First-principles data

With MACE-MPA-0 (machine-learned potential), we obtain for B8 BaO (-3% biaxial (11-20) strain at constant perpendicular cell length) (remark: without LO-TO splitting) an ω_max(Γ) of 389 1/cm. Experimentally, unstrained BaO (Fm-3m) has a highest zone-centre phonon of 146 cm⁻¹ (infrared TO mode).
With optPBE-vdW, we obtain for MnPd2Pb (Fm-3m) (remark: without LO-TO splitting) an ω_max(Γ) of 143 1/cm.
With SOGGA, we obtain for In2Al2PBi3 (P3m1) (in the unit cell of In2Al2PSb3) (remark: without LO-TO splitting) an ω_max(Γ) of 426 1/cm.
With PET-MAD-S 1.6+D3(BJ) (machine-learned potential), we obtain for CaPS2Br (C2/m) (remark: without LO-TO splitting) an ω_max(Γ) of 494 1/cm.
Calculations on MgHg2Zn3S6 (P3m1) (at 1.5 gigapascals) with r2SCAN (remark: without LO-TO splitting) yield an ω_max(Γ) of 400 1/cm.
Calculations on InGa5NPAs4 (Pmm2) with r2SCAN (remark: without LO-TO splitting) yield an ω_max(Γ) of 578 1/cm.
Calculations on InVO4 (Cmcm) (-0.75% biaxial strain in the (100) plane) with r2SCAN (remark: without LO-TO splitting) yield an ω_max(Γ) of 944 1/cm. Experimentally, unstrained InVO4 (Cmcm) has a highest zone-centre phonon of 918 cm⁻¹ (Raman).
With r2SCAN, we obtain for BiSbO4 (I4_1/a) (remark: without LO-TO splitting) an ω_max(Γ) of 715 1/cm. Measurements on BiSbO4 (C2/c) find a highest zone-centre phonon of 783 cm⁻¹ (powder, Raman).